Simulation summary

| Crystal | Space group | Functional | Remark | Result | expt. |
|---|---|---|---|---|---|
| m-LiMnO2 | - | r2SCAN+U | - | max. atomic moment 3.30 Bohr magnetons; μ_0M_s 0.00 T; lowest energy among non-FM spin configurations, referenced to FM -58 meV per magnetic atom | LiMnO2 (Pmmn): ordered moment = 3.69 μB (for Mn, 11 K, neutron powder diffraction) |
| Tl3GdI6 | C2 | r2SCAN meta-GGA | the magnetic order is undecided | max. atomic moment 7.01 Bohr magnetons; μ_0M_s 0.17 T; lowest energy among non-FM spin configurations, referenced to FM 0.0 meV per magnetic atom | - |
| rhombohedral F48 Se7 V1 | R-3, no. 148 | HSE06+D3 | the magnetic order is undecided | max. atomic moment 0.18 Bohr magnetons; μ_0M_s 0.01 T | - |
| triclinic Co4 Fe7 Ga1 | P-1, no. 2 | r2SCAN meta-GGA | - | max. atomic moment 2.94 Bohr magnetons; μ_0M_s 2.20 T; absolute spin polarisation at the Fermi level 32 %; lowest energy among non-FM spin configurations, referenced to FM 120 meV per magnetic atom | - |